In experiments on Th3P4 (I-43d), the band gap is 0.44 eV (experimental value quoted from Schoenes et al.).
Q: What does HSE06 give for Th3P4 (trithorium tetraphosphide) (I-43d, no. 220)?
A: The computed least direct gap is 0.79 eV.

Task: estimate the HSE06 result for NaAgO (I4/mmm).
Answer: computed least direct gap 2.61 eV

Q: What does HSE06 give for marcasite-type osmium diphosphide?
A: The computed least direct gap is 1.81 eV.

Task: estimate the HSE06 result for Ga2CuLiTe4 (I-42m, no. 121).
Answer: computed least direct gap 1.10 eV

Q: What does HSE06 give for NaScC2O6 (R-3, no. 148)?
A: The computed least direct gap is 6.28 eV.

Task: estimate the HSE06 result for CuGaCl4 (P-42c).
Answer: computed least direct gap 3.83 eV

In experiments on BaNb2O6 (C2221), the band gap is 3.84 eV (powder, diffuse reflectance).
Q: What does HSE06 give for BaNb2O6 (P63/m)?
A: The computed least direct gap is 5.60 eV.

Task: estimate the HSE06 result for Rb5SbO4F2 (Amm2).
Answer: computed least direct gap 4.70 eV

Q: What does HSE06 give for LiTlC2O6 (R-3, no. 148)?
A: The computed least direct gap is 4.36 eV.

Q: What does HSE06 give for Sn2ThS4 (I-42d, no. 122)?
A: The computed least direct gap is 1.85 eV.

Q: What does HSE06 give for Pr4N2Se3 (C2/c, no. 15) (remark: 4f levels left out)?
A: The computed least direct gap is 2.16 eV.

Task: estimate the HSE06 result for NbLiN2 (R-3m, no. 166).
Answer: computed least direct gap 2.29 eV

Q: What does PBE give for RaTl2F4 (I4/mmm, no. 139)?
A: The computed least direct gap is 4.08 eV.

Task: estimate the r²SCAN+rVV10 result for KHCO3 (potassium acid carbonate) (P2_1/c, no. 14).
Answer: computed least direct gap 5.86 eV

Task: estimate the HSE06 result for gamma-caesium tin bromide.
Answer: computed least direct gap 2.76 eV

Q: What does PBE give for Mo2GdCsO8 (P-3m1, no. 164)?
A: The computed least direct gap is 3.80 eV.

Q: What does HSE06 give for Hg2WO4 (mercury(I) tungstate) (C2/c, no. 15)?
A: The computed least direct gap is 2.87 eV.

Q: What does HSE06 give for BiSrRb (P4/nmm, no. 129)?
A: The computed least direct gap is 1.33 eV and the density is 4.31 g/cm³.

When NaNO (phase not stated) is measured, the density is 2.47 g/cm³.
Q: What does HSE06 give for NaNO (C2/m, no. 12)?
A: The computed least direct gap is 4.06 eV, the density is 2.46 g/cm³ and the energy above competing phases is 105 meV/atom.

Task: estimate the r²SCAN+U+rVV10 result for FeCl3 (iron trichloride) (C2/c, no. 15).
Answer: computed least direct gap 1.90 eV

Q: What does HSE06 give for BeSm2B2O7 (P2_12_12_1, no. 19) (remark: 4f levels left out)?
A: The computed least direct gap is 6.95 eV.

Q: What does HSE06 give for Zn2GeON2 (Cmc2_1, no. 36)?
A: The computed least direct gap is 2.56 eV.

Task: estimate the HSE06 result for Sc2YLuO6 (Pmn2_1, no. 31).
Answer: computed least direct gap 6.41 eV

Q: What does r²SCAN+rVV10 give for LaBN2 (I4/mcm, no. 140)?
A: The computed least direct gap is 1.91 eV.

Task: estimate the r²SCAN+rVV10 result for Co2Tl2Te2Cl (Cmmm, no. 65).
Answer: computed least direct gap 0.34 eV

Task: estimate the HSE06 result for NaBe2BO3F2 (P63).
Answer: computed least direct gap 8.49 eV

Task: estimate the HSE06 result for ScLi3O3 (Pm-3m, no. 221).
Answer: computed least direct gap 3.50 eV

Task: estimate the HSE06 result for TlLiO2 (I4_1/amd, no. 141).
Answer: computed least direct gap 2.51 eV

Q: What does HSE06 give for ICl3 (P-1)?
A: The computed least direct gap is 3.12 eV.

Q: What does HSE06 give for MoTiAlO6 (Cmmm, no. 65)?
A: The computed least direct gap is 1.88 eV.

Task: estimate the HSE06 result for Sr2GeS4 (P21).
Answer: computed least direct gap 3.62 eV

Q: What does HSE06 give for PtPdBr4 (R-3, no. 148)?
A: The computed least direct gap is 2.14 eV.